First-principles data

According to GGA-PBEsol, Se replacing O in magnesium aluminate spinel (12.5% Se substitution) has a calculated widest gap near the Fermi level of 2.171 eV and a calculated gap between filled and empty levels of 2.171 eV.
According to HSE06 hybrid DFT, a two-dimensional (2D) nanosheet of Ga2In2S3Te3 has a calculated widest gap near the Fermi level of 0.811 eV and a calculated gap between filled and empty levels of 0.811 eV.
According to HSE06 hybrid DFT, AlLiRb2H6 (P-3m1) has a calculated widest gap near the Fermi level of 3.545 eV and a calculated gap between filled and empty levels of 3.545 eV.
At the PBE0 level, Bi replacing Hg in stannite-type HgCu2SiTe4 (1 of 5 replaced) (remark: doubtful) shows a calculated widest gap near the Fermi level of 1.247 eV.
According to N12, a neutral vacant Cl site in RbCsHOCl (Cm) (30 atoms/cell) has a calculated widest gap near the Fermi level of 2.505 eV and a calculated gap between filled and empty levels of 0.000 eV.
According to MN12-SX, a neutral S vacancy (site 1 of 2) in TeS (P212121) (32-atom cell) has a calculated widest gap near the Fermi level of 1.458 eV and a calculated gap between filled and empty levels of 1.458 eV.
Experiment gives In0.4Ga0.6P (alloy, F-43m) an optical gap of 1.85 eV (approximate, 3.5-4 nm film made by ion implantation on GaP(111), optical absorption). At the HSE12 level, a neutral Ga antisite on the In site in ordered In0.4Ga0.6P (C2) (30 atoms/cell) shows a calculated widest gap near the Fermi level of 2.365 eV and a calculated gap between filled and empty levels of 2.365 eV.
Measurements on LaNbO4 (C2/c) find an optical gap of 4.35 eV (from a fit that allows for excitons, at an unstated temperature, by diffuse reflectance, on a powder). At the HSE06 hybrid DFT level, a neutral Cu interstitial in lanthanum niobate (LaNbO4) (P2/c) (24 atoms/cell) (remark: doubtful: a missing or small moment may come from starting with too little spin, or none) shows a calculated widest gap near the Fermi level of 3.011 eV, a calculated gap between filled and empty levels of 0.000 eV, a net spin moment of the cell of 0.000 μB and a largest spin moment on one atom of 0.000 μB.
According to TM, Ga6InP2As5 (Imm2) has a calculated widest gap near the Fermi level of 0.795 eV and a calculated gap between filled and empty levels of 0.795 eV.
At the DD-RSH-CAM level, TiGeO4 (P21212) shows a calculated widest gap near the Fermi level of 5.056 eV and a calculated gap between filled and empty levels of 5.056 eV.
According to DD-r²SCANH, SnZnSc2N4 (Pm) has a calculated widest gap near the Fermi level of 2.279 eV and a calculated gap between filled and empty levels of 2.279 eV.
At the HSE06 hybrid DFT level, Al4Cs4AsTe7 (P1) (mid pair) shows a calculated widest gap near the Fermi level of 1.321 eV, a calculated gap between filled and empty levels of 1.004 eV, a net spin moment of the cell of 2 μB, a largest spin moment on one atom of 0.423 μB and an interaction energy of the pair (negative for attraction) of 0.086 eV.
At the HSE06 hybrid DFT level, RuBa2N2 (I4/mmm) shows a calculated widest gap near the Fermi level of 0.295 eV and a calculated gap between filled and empty levels of 0.295 eV.
According to HSE06 hybrid DFT, a neutral Ga antisite on the Sb site (next to 2 Al and 2 Ga) in ordered Ga0.75Al0.25Sb (C2221) (32 atoms/cell) (remark: doubtful: a hybrid seldom loses a moment, so this one has probably kept a false state from its start) has a calculated widest gap near the Fermi level of 0.573 eV, a calculated gap between filled and empty levels of 0.000 eV, a net spin moment of the cell of 0.000 μB and a largest spin moment on one atom of 0.000 μB.
According to r2SCAN meta-GGA, lithium sodium carbonate (NaLiCO3) (P-62m) has a calculated widest gap near the Fermi level of 5.039 eV and a calculated gap between filled and empty levels of 5.039 eV.
In the lab, CdO (Fm-3m) shows a band gap of 0.8 eV. According to HSE06 hybrid DFT, cadmium oxide (CdO) (I4/m) has a calculated widest gap near the Fermi level of 1.597 eV and a calculated gap between filled and empty levels of 1.597 eV.